First-principles data

formula; space group; system; functional; remark; result; expt.
TiIrO4; Cmmm; (010) surface, 9.7 Å film; DFT-PBEsol; -; "average distance from each atom to its closest neighbor 1.930 Å; extent of the slab's atomic coordinates along the surface normal 8.964 Å; shortest interatomic distance d_min 1.816 Å"; -
GaAlN₂; P3m1; (112̄0) surface plane, 9.5 Å slab; DFT-r2SCAN; -; IP 6.07 eV; -
PtFe; -; (110) film, about 8 Å thick, with Mn for the outermost Fe; DFT-PBEsol; -; "average distance from each atom to its closest neighbor 2.648 Å; out-of-plane distance between the outermost atoms 5.901 Å; substituent–host NN distance in the slab 2.667 Å"; -
Sc2CN; P4/mmm; (110) surface, 4.6 Å film; DFT-r2SCAN; -; N(E) within ~0.2 eV of EF 0.531 states/eV per atom; -
La₂Y₂ScAl₃O₁₂; P4̄; -; MACE-MPA-0 (machine-learned potential); -; ΔHf -3.46 eV atom⁻¹; -
A-type Y2O3; P-3m1; (11-20) surface, 7.3 Å film; DFT-PBEsol; -; E_vac − E_CBM 1.57 eV; Y2O3 (Ia-3): electron affinity = 1.84 eV
TiAl; P6̄m2; -; EAM (force field); -; atomic volume 16.6 Å3/atom; -
monoclinic wolframite ScNbO₄; -; (001) surface plane, 10.1 Å slab; DFT-PBEsol; -; IP 6.78 eV; -
MoN; P3m1; neutral oxygen interstitial (Oᵢ), 36-atom supercell; DFT-PBEsol; -; N(E) within ~0.4 eV of EF 0.440 states/eV per atom; -
Ga₃Sc₂AlPN₅; P3; -; DFT-PBEsol; -; "enthalpy of mixing ΔH_mix from the P31m end members Ga₃Sc₂AlN₆ and Ga₃Sc₂AlP₆ -32.76 meV atom⁻¹; directionally averaged hole effective mass (harmonic mean) 0.583 m₀"; -
WMo3Se8; Pmm2; -; PBE+D3(BJ); -; ΔHf -0.65 eV atom⁻¹; -
HfSnO₄; P2₁/m; (001) surface plane, 13.6 Å slab; HSE06@PBE; -; calculated band gap 3.85 eV; -
CdZn₃O₄; Cm; -; WC; -; calculated band gap 0.25 eV; CdZn3O4 (alloy, P63mc): band gap = 2.46 eV (film, near-band-edge luminescence)
PbSnI₆; R3; freestanding sheet, 2 monolayers; r²SCAN+rVV10; -; IP 6.40 eV; -
bcc Fe; -; -; DFT-PBEsol; -; atomic volume 10.8 Å3/atom; volume = 11.64 Å³/atom (10 K, diffraction)
Ge₄SSe₃; -; neutral germanium vacancy (V_Ge) (next to 2 S and 3 Se) in a sheet, 32-atom simulation cell, with respect to the elemental phases; DFT-PBEsol; doubtful; energy of formation 1.08 eV; -
CsTlClI; P4mm; (110) surface plane, 10.2 Å slab; HSE06@PBE; -; IP 5.29 eV; -
PdNiGe₂; Pmm2; (110) surface plane, 4.8 Å slab; DFT (LDA); doubtful: it includes the strain energy of another functional's geometry; surface energy γ 1.01 J m-2; -
AlSb; F-43m; (110) surface, 11.0 Å film; DFT-r2SCAN; -; IP 5.09 eV; ionisation energy = 5.22 eV (single crystal, (110) face, 2e+17 carriers per cm³, 300 K, p-type, photoemission threshold)
YNi₂B₂C; I4/mmm; lanthanum atom occupying an yttrium lattice site (La_Y), 1 out of 5; DFT-PBEsol; -; N(E) within ~0.4 eV of EF 0.386 states/eV per atom; -
SiGe₇; P4̄3m; -; DFT (LDA); -; "Hill-averaged shear modulus GH 57.42 GPa; Young's modulus E in the Hill approximation 137.8 GPa; ΔH_mix from the Fd3̄m end members Si and Ge 5.907 meV atom⁻¹; Voigt-Reuss-Hill Poisson ratio ν_VRH 0.200; Vickers hardness (empirical model) 8.670 GPa; polycrystalline longitudinal sound velocity 5.438 km/s"; -
WVS4; -; sheet; DFT-PBE; -; vacuum work function 5.84 eV; -
LiY₃S₃Se₂; P6̄2m; -; DFT-PBE; -; atomic volume 34.9 Å3/atom; -
CrB-type ZrNi; -; -; DFT-PBEsol; -; "a 3.259 Å; unit-cell parameter b 9.867 Å; cell parameter along the c axis 4.020 Å"; a = 3.268, c = 4.101 Å (on the paper's own axes)